Simulation summary

As measured, HfN (Fm-3m) has a C44 of 150 GPa (295 K, neutron scattering).
Task: estimate the revPBE+D3 result for rock-salt HfN.
Answer: C33 630 GPa, C44 118 GPa and C66 118 GPa

When BiSI (Pnma) is measured, the smallest direct gap is 1.63 eV (room-temperature photoluminescence peak).
Q: What does hybrid DFT (HSE06) give for demicheleite-(I) (BiSI) (space group Pnma, orthorhombic) (cell and ions relaxed in r2SCAN+rVV10) (remark: it relaxed far from the starting structure)?
A: The calculated minimum direct energy gap is 2.50 eV.